Calculated properties

PET-OMat-S (machine-learned potential) run on D03 AlCu3, under biaxial strain of +2.4% in the (001) plane finished: softest optical mode frequency at q = 0 (negative if unstable) = 148.5 1/cm
r2SCAN run on Ta2NbN3 (P-6) finished: volume per atom = 11.4 Å3/atom
r2SCAN run on Nb2Si (P-3m1) finished: C13 = 127.0 GPa, C33 = 263.9 GPa, C44 = 70.88 GPa, intraband plasma frequency ωp (isotropic average) = 5.141 eV, Drude plasma frequency for light polarized in the basal plane = 5.476 eV, free-carrier plasma energy in the c direction = 4.393 eV
MACE-MPA-0 (machine-learned potential) run on tetragonal In2Ni intermetallic (I4/mcm) finished: C44 = 27.75 GPa, Poisson's ratio νH in the Hill approximation = 0.291, polycrystalline longitudinal elastic wave velocity vl = 3.744 km/s, polycrystalline transverse sound velocity = 2.032 km/s, elastic Debye temperature θD = 253.5 K
PBEsol run on orthorhombic osmium diboride (Pmmn) finished: longest Os bond length in the first coordination shell = 2.284 angstrom
PBEsol run on fluorite cadmium fluoride, under biaxial strain of +1.5% in the (001) plane (remark: without LO-TO splitting) finished: highest optical phonon frequency at Γ = 314 1/cm [expt.: unstrained CdF2 (Fm-3m): highest zone-centre phonon 315 cm⁻¹ (300 K, Raman scattering)]
MACE-MPA-0 (machine-learned potential) run on tetragonal RuRhAl2 intermetallic (P4/mmm) finished: C44 = 127.7 GPa, Poisson's ratio νH in the Hill approximation = 0.230, polycrystalline longitudinal elastic wave velocity vl = 6.953 km/s, polycrystalline transverse sound velocity = 4.116 km/s, elastic Debye temperature θD = 569.6 K
PBEsol run on alpha-cesium chloride finished: volume per atom = 33.7 Å3/atom [expt.: volume 35.04 Å³/atom (diffraction)]